{"formula": "MAX-phase CGeTi2", "xc": "revTPSS", "second-order elastic constant C33 [GPa]": 314, "second-order elastic constant C44 [GPa]": 134, "second-order elastic constant C66 [GPa]": 113}
{"formula": "barium aluminum selenide (BaAl4Se7)", "sg": "Pc", "xc": "vdW-DF3-opt2", "ΔEf [eV atom⁻¹]": -1.12}
{"formula": "rhombohedral F3Ti", "sg": "R-3c", "xc": "r²SCAN-L", "spin moment at the Ti site [μB]": 0.69}
{"formula": "AgTaO3", "sg": "R3c", "xc": "HSE06, corrected for spin-orbit coupling", "theoretical energy gap [eV]": 3.48}
{"formula": "zinc-blende SeZn", "xc": "BLYP", "bulk modulus B [GPa]": 48, "experiment": "bulk modulus = 62.4 GPa (zincblende)"}
{"formula": "cubic F2Sr", "xc": "optB88-vdW", "bulk modulus B [GPa]": 71, "experiment": "bulk modulus = 71.4 GPa (adiabatic)"}
{"formula": "gamma-CsI3Pb", "sg": "Pnma", "case": "cell and ions relaxed in r2SCAN+rVV10", "xc": "G0W0 and the Wannier-Mott model, for the lowest exciton, which may be dark or indirect", "remark": "with the binding by the Wannier–Mott model", "theoretical optical band gap [eV]": 2.97}
{"formula": "barite-type O4PbS", "xc": "MS2", "ΔEf [eV atom⁻¹]": -1.44, "experiment": "formation enthalpy = -919.94 kJ/mol, or -1.5891 eV/atom (anglesite, 298 K)"}
{"formula": "In2Na2S6Si", "sg": "Cc", "xc": "HSE06", "theoretical energy gap [eV]": 3.51, "experiment": "band gap = 3.27 eV (monoclinic)"}
{"formula": "titanium germanide (Ti5Ge3)", "sg": "P6_3/mcm", "xc": "PBE0", "magnetic moment per atom [μ_B/atom]": 0.00}
{"formula": "cementite (CFe3)", "xc": "HSE06", "unit cell dimension a [Å]": 5.298, "b lattice parameter [Å]": 6.454, "length of lattice vector c [Å]": 4.763, "experiment": "a = 5.085, b = 6.737, c = 4.514 Å (40 K, diffraction, on the paper's own axes)"}
{"formula": "delafossite CoO2Pd", "sg": "R-3m", "xc": "PBE0", "bulk modulus B [GPa]": 234, "experiment": "bulk modulus = 224 GPa (delafossite, 3rd-order Birch-Murnaghan fit, high-pressure XRD)"}
{"formula": "perovskite CoF3K", "sg": "Pm-3m", "xc": "r2SCAN", "unit cell dimension a [Å]": 4.051, "experiment": "a = 4.08 Å (perovskite, cubic perovskite cell)"}
{"formula": "Pd2In3", "sg": "P-3m1", "xc": "BEEF-vdW", "ΔEf [eV atom⁻¹]": -0.43, "experiment": "formation enthalpy = -276.1 kJ/mol (powder, 320 K, tin solution calorimetry)"}
{"formula": "1T-Te2Ti", "xc": "BLYP", "remark": "it relaxed far from the starting structure", "mean atomic volume [Å^3/atom]": 57.9, "experiment": "volume = 26.76 Å³/atom (diffraction)"}
{"formula": "rock-salt FLi", "xc": "rVV10", "bulk modulus B [GPa]": 74, "experiment": "bulk modulus = 69.8 GPa (rocksalt, low-temperature limit)"}
{"formula": "C15 Co2Zr", "sg": "Fd-3m", "xc": "PBEsol", "mean atomic volume [Å^3/atom]": 13.1, "experiment": "volume = 13.89 Å³/atom (diffraction)"}
{"formula": "magnesium indium sulfide (MgIn2S4)", "sg": "Imma", "xc": "MS2", "isotropic shear modulus [GPa]": 28.1, "Young's modulus (isotropic average) [GPa]": 74.9, "effective isotropic Poisson ratio": 0.332}
{"formula": "D03 Fe3Si", "xc": "HSE06", "Debye temperature TD [K]": 493, "experiment": "Debye temperature = 477 K"}
{"formula": "cubic O3Sc2", "xc": "B3LYP", "theoretical energy gap [eV]": 5.93, "experiment": "band gap = 6.0 eV (approximate)"}
{"formula": "sodium indium oxide (NaInO2)", "sg": "R-3m", "xc": "r²SCAN+rVV10", "ΔEf [eV atom⁻¹]": -1.93}
{"formula": "Cu4O3", "sg": "I41/amd", "xc": "r²SCANh", "spin moment at the Cu site [μB]": 0.67, "experiment": "ordered moment = 0.46 μB (for Cu, on Cu²⁺, the only magnetic site, by neutron diffraction, on a natural single crystal)"}
{"formula": "filled skutterudite CeFe4P12", "xc": "vdW-DF2", "spin moment at the Ce site [μB]": 0.00}
{"formula": "fcc Rh", "xc": "HSE06", "isotropic shear modulus [GPa]": 174, "Young's modulus (isotropic average) [GPa]": 437, "effective isotropic Poisson ratio": 0.253, "second-order elastic constant C11 [GPa]": 475, "second-order elastic constant C12 [GPa]": 205, "second-order elastic constant C13 [GPa]": 205, "experiment": "shear modulus = 150 GPa (298 K), Young's modulus = 386.4 GPa (298 K), Poisson's ratio = 0.26 (fcc, 298 K, annealed), C11 = 412.6 GPa (single crystal, 300 K), C12 = 193.5 GPa (single crystal, 300 K)"}